DFT results

* dilithium oxide (Li₂O) (Pn-3m, no. 224): PET-OMAD-S (machine-learned potential) lowest optical phonon at the zone centre (negative if imaginary) -85.17 cm⁻¹
* lithium indate (LiInO₂) (P4/mmm, no. 123), at 15 GPa: rev-vdW-DF2 lattice constant a 3.674 Å, lattice constant c 2.822 Å, density 6.704 g/cm³, mean distance to the nearest neighbour 1.957 Å, shortest distance from Li to its first shell of neighbours 1.837 Å, longest distance from Li to its first shell of neighbours 1.837 Å
* Ga1 Ru3 (P6₃/mmc, no. 194): PBEsol largest spin moment on one atom 0.000 μB
* Nb2 Se3 (P2₁/m, no. 11), -2.4% uniaxial strain along [100]: r2SCAN density of states within about 0.2 eV of the Fermi level 0.475 states/eV per atom
* 1T-FeCl2 (P-3m1), started as C2/m: rev-vdW-DF2 volume 20.3 Å³/atom; vs measured: FeCl2 (R-3m): volume 21.91 Å³/atom (diffraction)
* TiNb4CN4 (C2/m): LDA density of states within about 0.2 eV of the Fermi level 0.409 states/eV per atom
* Cu5 V1 Y5 (Cmcm, no. 63): PBE net moment 0.00 μB/atom
* niobium(III) nitride (NbN) (P6₃mc, no. 186): PW91 volume 13.5 Å³/atom; vs measured: NbN (Fm-3m): volume 10.57 Å³/atom (diffraction)
* Al2 Nd3 Ni6 (Im-3m, no. 229): PBE lattice constant a 9.070 Å
* S5 Se3 Ti1 Zr3 (P3m1, no. 156): HSEsol calculated band gap 0.89 eV
* C1 Hf1 N1 V1 (R3m, no. 160): SevenNet-l3i5 (machine-learned potential) energy of formation -1.08 eV/atom
* Mo1 W1 (Cmmm, no. 65), -2.4% biaxial strain in the (001) plane: MACE-MPA-0 (machine-learned potential) energy relative to the unstrained cell 32.34 meV/atom, mean in-plane stress, positive in tension -14.44 GPa